Within PBEsol, TiCoAl2 (Fm-3m) (at 4.5 GPa) (remark: doubtful) is found to have a largest spin moment on one atom of 0.582 μB.

Within PBEsol, EuIn2Si2 (P4mm, #99) (-1.2% uniaxial deformation along [001]) is found to have a volume of 27.1 Å³/atom.

8H-SiC (P6_3mc, #186) (-4.5% uniaxial deformation along [0001]) was studied in EDIP (force field), where its volume equals 10.1 Å³/atom. As measured, unstrained SiC (8-layer polytype, P63mc) has a volume of 10.34 Å³/atom (diffraction).

ordered Cd0.2Zn0.8S (R3m, #160) (+1.2% (10-10) biaxial strain) was studied in MACE-MPA-0 (machine-learned potential), where its energy relative to the unstrained cell equals 2.165 meV/atom and its mean in-plane stress, positive in tension equals 1.343 GPa.